DFT results

Formula	Symmetry	System	experimental value	Method	Theoretical energy band gap [eV]
half-Heusler TaFeSb	F-43m	-	band gap = 0.53 eV (room-temperature FTIR reflectance)	HSE06	1.60
SrAl5	F-43m	on the lattice of SrMg5	-	HSE06	0.00
orthorhombic LaPdAs	Cmcm	-	-	HSE06	0.00
hexagonal Zr₃Pt₂RhZn₃	P-62m	-	-	LDA	0.00
orthorhombic BaSr₂CaSe₄	Cmmm	+1.5% biaxial strain in the (010) plane, other dimensions held	-	PBEsol	1.93
tetragonal SrRu₂SiGe	I4mm	-	-	HSE06	0.00
tetragonal ordered Mg₀.₄Zn₀.₆O	I4/mmm	-	Mg0.4Zn0.6O (alloy, wurtzite, P63mc): optical gap = 4.35 eV (film, 298 K, direct-gap plot, excitonic edge, barrier layer, optical transmittance)	HSE06	3.43
monoclinic Y₂Ag₂Sn	P2/m	-	-	r²SCAN+D3(BJ)-ATM	0.00
triclinic Cs₃GaF₆	P-1	-	-	WC	5.99
trigonal BeCd₃S₃Se	P3m1	at 1 GPa	-	r2SCAN	1.49
monoclinic Ca₄Cu₃AuGa₂	Cm	-1% biaxial strain in the (001) plane	-	HSE06	0.00
orthorhombic ordered CdS₀.₄Te₀.₆	Imm2	-	-	PBE0-1/3	2.31